DFT results

formula; space group; theory; V/N [Å³/atom]; measured
cubic Nb3Ag; Fm-3m; WC; 17; -
tetragonal Mo4Rh5Zn; P4/mmm; PET-MAD-S 1.6 (machine-learned potential); 14; -
cubic TaO; Pm-3m; r²SCAN; 12; TaO (Fm-3m): volume 10.50 Å³/atom (diffraction)
orthorhombic CaMg5Cu2; Immm; PBEsol; 21; -
triclinic ordered Zr1.5Ti0.5Ta3Si4; P1; r²SCAN; 16; -
Ti10BC5Si4; P2/m; PBEsol; 12; -
tetragonal Pt4Au5; I4/mmm; PBEsol; 16; -
rhombohedral CoPd3Ni3; R3m; EAM (force field); 13; -